Lu$_{3}$TaO$_{7}$ in C222$_{1}$, no. 20 / GGA-PBEsol / cell volume per atom 12.7 Å3/atom
CuBiF$_{4}$ in R-3m, no. 166, 5 GPa / r²SCAN / cell volume per atom 13.2 Å3/atom
Pb2SSe in P4/mmm, at 2 GPa / DFT-LDA / cell volume per atom 25.1 Å3/atom
β-GeBr$_{4}$ / rev-vdW-DF2 / cell volume per atom 34.3 Å3/atom [experiment: volume 34.68 Å³/atom (93 K, diffraction)]
TiMoCo$_{6}$ in P4/mmm, no. 123 / SevenNet-0 (machine-learned potential) / cell volume per atom 11.6 Å3/atom
Ge2Ga2Te5 in P-3m1, +2% biaxial strain in the (0001) plane / rev-vdW-DF2 / cell volume per atom 27.5 Å3/atom
rock-salt HgTe in Fm-3m / PET-OMat-S (machine-learned potential) / cell volume per atom 29.1 Å3/atom [experiment: HgTe (F-43m): volume 33.70 Å³/atom (diffraction)]
K$_{2}$NiF$_{4}$ in I4/mmm, no. 139, (001) biaxial strain, ε = -1.2% / GGA-PBEsol / cell volume per atom 14.6 Å3/atom [experiment: unstrained K2NiF4 (I4/mmm): volume 15.06 Å³/atom (diffraction)]
Cd$_{5}$Se$_{2}$Te$_{3}$ in I-4m2, no. 119 / Stillinger-Weber (force field) / cell volume per atom 31.4 Å3/atom
B$_{2}$NSb in P3m1, no. 156, (0001) biaxial strain, ε = -1% / SevenNet-0 (machine-learned potential) (remark: doubtful: it relaxed to a cell whose proportions differ from the given one's by over 8%) / cell volume per atom 11.2 Å3/atom
Ba$_{2}$TiSnO$_{6}$ in P4/mmm, no. 123, (001) biaxial strain, ε = -0.5% / GGA-PBE / cell volume per atom 13.8 Å3/atom
Nb$_{3}$Ru$_{8}$Al in R3m, no. 160 / r²SCAN / cell volume per atom 15.3 Å3/atom
MoNb7N8 in Pmmm / GGA-PBEsol / cell volume per atom 10.4 Å3/atom
Ca$_{2}$Cr$_{2}$SiO$_{7}$ in P-42$_{1}$m, no. 113 / PBE+U / cell volume per atom 13.5 Å3/atom
cubic Li$_{2}$S / WC / cell volume per atom 15.2 Å3/atom [experiment: volume 15.62 Å³/atom (diffraction)]
LiAg$_{3}$ in I4/mmm, no. 139, (001) biaxial strain, ε = +1% / GGA-PBEsol / cell volume per atom 16.1 Å3/atom
Se in P2$_{1}$/c, no. 14 / PET-OMat-S+D3(BJ) (machine-learned potential) / cell volume per atom 29.6 Å3/atom [experiment: volume 29.25 Å³/atom (150 K, diffraction)]
HfSn3O8 in P-42m, at 4 GPa / SCAN / cell volume per atom 10.9 Å3/atom
SnO$_{2}$ in P4$_{2}$/nmc, no. 137 / DFT-LDA / cell volume per atom 11.3 Å3/atom [experiment: SnO2 (P42/mnm): volume 11.91 Å³/atom (diffraction)]
TiTa in Cmmm, no. 65 / GGA-PBE / cell volume per atom 17.7 Å3/atom
NbMo$_{2}$TaS$_{8}$ in P-6m2, no. 187, 4 GPa / DFT-LDA / cell volume per atom 16.6 Å3/atom
FeCo$_{2}$NiB$_{4}$ in Pm, no. 6, uniaxially strained by +1% along [010] / GGA-PBEsol / cell volume per atom 7.6 Å3/atom
Ga$_{2}$ScB$_{3}$As$_{6}$ in P3m1, no. 156 / PET-OMAD-S (machine-learned potential) / cell volume per atom 18.2 Å3/atom
HfWO$_{5}$ in Pmn2$_{1}$, no. 31, (010) biaxial strain, ε = +1% / PET-OMat-S (machine-learned potential) (remark: doubtful) / cell volume per atom 14.8 Å3/atom